W2AmRbO8 in C2/c
functional: r2SCAN
largest spin moment within a sphere: 5.42 μB

Mn3B in I-4
functional: r2SCAN
largest spin moment within a sphere: 2.87 μB
mean spin splitting in the top 1 eV of filled states: 0.050 eV
mean spin splitting in the bottom 1 eV of empty states: 0.050 eV
largest spin polarisation of a current: 12 %

V4AlSn in Cmmm
functional: r2SCAN
largest spin moment within a sphere: 1.40 μB

AuPtPdV in P4mm
functional: r2SCAN
largest spin moment within a sphere: 1.46 μB

MgCoRh2C in P4/mmm
functional: r2SCAN
largest spin moment within a sphere: 1.34 μB

In2Pd3Mn in Cmmm
functional: r2SCAN
largest spin moment within a sphere: 4.23 μB

V8Ga2C3N3 in P-3m1
functional: r2SCAN
largest spin moment within a sphere: 1.19 μB

PaScNaSe4 in Imma
functional: r2SCAN+rVV10
largest spin moment within a sphere: 0.98 μB
best other order less best altermagnet: -2.7 meV per magnetic atom

Ir9RuCr2 in P4/mmm
functional: r2SCAN
largest spin moment within a sphere: 2.50 μB

CuBr2 in C2/m
functional: r2SCAN+U+rVV10
largest spin moment within a sphere: 0.47 μB
measured: ordered moment 0.39 μB (for Cu, 1.8 K, neutron powder diffraction)

Fe4TiZr2As4 in Pm
functional: r2SCAN
largest spin moment within a sphere: 2.62 μB

CaMnRh in P4/nmm
functional: r2SCAN
largest spin moment within a sphere: 3.90 μB

CaFeCoSi2 in I-4m2
functional: r2SCAN
largest spin moment within a sphere: 1.55 μB

ScCoAs in P-62m
functional: r2SCAN
largest spin moment within a sphere: 1.25 μB

ordered SrW0.5Mo0.5O3 in P21/c
functional: r2SCAN+U
largest spin moment within a sphere: 1.62 μB
mean spin splitting in the top 1 eV of filled states: 0.008 eV
mean spin splitting in the bottom 1 eV of empty states: 0.011 eV
best other order less best altermagnet: 17 meV per magnetic atom

CoVTi2 in P4/mmm
functional: r2SCAN
largest spin moment within a sphere: 1.85 μB

SrCu2B2O6 in I-42m
functional: r2SCAN
largest spin moment within a sphere: 0.65 μB
mean spin splitting in the top 1 eV of filled states: 0.006 eV
mean spin splitting in the bottom 1 eV of empty states: 0.001 eV

MnPbI4 in C2/m
functional: r2SCAN+U+rVV10
largest spin moment within a sphere: 4.65 μB

Ti5Pt4Au in P4/mmm
functional: r2SCAN
largest spin moment within a sphere: 0.70 μB

Os2SrRb2O7 in I4/mmm
functional: r2SCAN
largest spin moment within a sphere: 1.03 μB

MnGa2MoO6 in C2/c
functional: r2SCAN+U
largest spin moment within a sphere: 4.23 μB

Sn2Mn in I4/mcm
functional: r2SCAN
largest spin moment within a sphere: 3.90 μB
mean spin splitting in the top 1 eV of filled states: 0.069 eV
mean spin splitting in the bottom 1 eV of empty states: 0.062 eV
largest spin polarisation of a current: 0.0 %
best other order less best altermagnet: 19 meV per magnetic atom
measured: Sn2Mn (CuAl2 (C16) type, I4/mcm): ordered moment 2.36 μB (for Mn, 77 K, neutron diffraction)

LaFePoO6 in P-31c
functional: r2SCAN+U
largest spin moment within a sphere: 4.02 μB

Ga3Ni2Eu in Cmcm
functional: r2SCAN
largest spin moment within a sphere: 6.81 μB